DFT results

Experiment gives SiC (phase not stated) a formation enthalpy of -15 kcal/mol (298 K). When SiC [Cmmm] is calculated with LDA, the formation energy is 0.4 eV/atom. When GaAl3As4 [P-43m] is calculated with LDA (remark: doubtful: it includes the strain energy of another functional's geometry), the formation energy is -0.4 eV/atom. We ran revPBE on ordered Ge0.75Si0.25 [P-4m2, no. 115] and found that its formation energy is 0.0 eV/atom. When TaWSi [P3m1, no. 156] is calculated with r2SCAN, the formation energy is 0.3 eV/atom. In the lab, RuSe2 (Pa-3) shows a formation enthalpy of -160 kJ/mol, or -0.56 eV per atom (at 298 K, from decomposition pressures). When RuSe2 [Pnnm] is calculated with PBEsol, the formation energy is -0.5 eV/atom. Experimentally, IrO2 (P42/mnm) has a formation enthalpy of -58 kcal/mol (298 K). We ran vdW-DF-C09 on IrO2 [P42/mnm] and found that its formation energy is -1.0 eV/atom. We ran PBE on TiAlRu2 [P4/mmm, no. 123] and found that its formation energy is -0.7 eV/atom. In experiments on NaHg2 (P6/mmm), the formation enthalpy is -18.7 kcal/mol (298 K). We ran PET-OMAD-S (machine-learned potential) on NaHg2 [Fd-3m] and found that its formation energy is -0.2 eV/atom. We ran MACE-MPA-0 (machine-learned potential) on TiNbCP [P4/mmm, no. 123] and found that its formation energy is -0.6 eV/atom. When HfTaSi [Ima2] is calculated with vdW-DF2, the formation energy is -0.4 eV/atom. In experiments on MoN (phase not stated), the formation enthalpy is -70 kJ/mol. We ran PBEsol on WC-type molybdenum mononitride (remark: doubtful) and found that its formation energy is -0.5 eV/atom. We ran r²SCAN+rVV10 on AuCu3-type ScIn3 (remark: doubtful: it includes the strain energy of another functional's geometry) and found that its formation energy is -0.4 eV/atom. When ordered LaAs0.25P0.75 [Pm-3m, no. 221] is calculated with LDA, the formation energy is -1.5 eV/atom. Measurements on TiPd3 (P63/mmc) find a formation enthalpy of -260 kJ/mol (powder, direct synthesis calorimetry). When L12 TiPd3 is calculated with SevenNet-0 (machine-learned potential), the formation energy is -0.7 eV/atom. We ran r²SCAN+D3(BJ)-ATM on In2Sn [Fm-3m, no. 225] and found that its formation energy is 0.1 eV/atom. When NbSiC [P4/nmm] is calculated with SevenNet-0 (machine-learned potential), the formation energy is -0.2 eV/atom. When HfTi2C3 [P-3m1, no. 164] is calculated with r2SCAN, the formation energy is -1.0 eV/atom. When La2Se2S [P-3m1, no. 164] is calculated with SevenNet-l3i5 (machine-learned potential) (remark: doubtful: it relaxed to a cell whose proportions differ from the given one's by over 8%), the formation energy is -2.0 eV/atom. When HfTaC2 [P4/nmm, no. 129] is calculated with LDA (remark: doubtful: it includes the strain energy of another functional's geometry), the formation energy is -0.9 eV/atom. We ran r²SCAN+D3(BJ) on ordered Cd0.5Zn0.5S [P3m1, no. 156] and found that its formation energy is -0.9 eV/atom. When Ta2NbN3 [P-6m2] is calculated with LDA, the formation energy is -1.6 eV/atom. When TiNi2Pt [Fm-3m] is calculated with PBEsol, the formation energy is -0.5 eV/atom. When ordered Ta0.5Nb0.5C [P-3m1, no. 164] is calculated with PBEsol, the formation energy is -0.3 eV/atom. We ran PBE on Mo2RuCu [P4mm, no. 99] (remark: doubtful: it includes the strain energy of another functional's geometry) and found that its formation energy is 0.2 eV/atom.